Calculated properties

Calculations on LaLuNi<sub>2</sub>Al<sub>4</sub> (space group Amm2) with DFT-r2SCAN yield a computed bandgap energy of 0.00 eV.
Calculations on Sc6Si2Se3S (space group C2/m) with DFT-HSE06 yield a computed bandgap energy of 0.00 eV.
Experimentally, BaZn(BO3)F (P-6) has an optical gap of 5.56 eV (UV cut-off). Calculations on BaZn(BO<sub>3</sub>)F (space group P-6) with DFT-HSE06 yield a computed bandgap energy of 5.47 eV.
Calculations on CaIn<sub>2</sub>I<sub>4</sub> (space group C2/m) with DFT-HSE06 yield a computed bandgap energy of 2.86 eV.
Calculations on SrCa3(CO3)4 (space group R32) with GW (G0W0 from r2SCAN) yield a computed bandgap energy of 8.28 eV.
Calculations on CaNi<sub>2</sub>(PO<sub>4</sub>)<sub>2</sub> (space group R-3) with DFT-HSE06 yield a computed bandgap energy of 5.62 eV.
Calculations on LiIrCl<sub>6</sub> (space group C2) with DFT-HSE06 yield a computed bandgap energy of 0.81 eV.
With DFT-r2SCAN, we obtain for YPd<sub>6</sub>Ge<sub>4</sub> (space group P-6m2) a computed bandgap energy of 0.00 eV.
With DFT-HSE06, we obtain for TlH<sub>2</sub>PO<sub>3</sub> (space group Pna2<sub>1</sub>) a computed bandgap energy of 4.85 eV.
With DFT-HSE06, we obtain for Li8USe6 (space group R-3) a computed bandgap energy of 2.71 eV.
With DFT-r2SCAN, we obtain for tetragonal SrEuAg2S2F2 (space group P4mm) a computed bandgap energy of 0.00 eV.
With GW (G0W0 from r2SCAN), we obtain for Sr<sub>2</sub>CoO<sub>2</sub>Cl<sub>2</sub> (space group I4/mmm) a computed bandgap energy of 3.24 eV.
Calculations on Ra<sub>3</sub>Bi<sub>2</sub>FeO<sub>9</sub> (space group P-3m1) with DFT-HSE06 yield a computed bandgap energy of 0.00 eV.
Calculations on Li<sub>8</sub>ReO<sub>6</sub> (space group R-3) with DFT-HSE06 yield a computed bandgap energy of 3.18 eV.
Calculations on HgGaSBr (space group P3m1) with r2SCAN+rVV10 yield a computed bandgap energy of 1.13 eV.
Calculations on Rb3UI2Br6 (space group C2/m) with DFT-HSE06 yield a computed bandgap energy of 1.50 eV.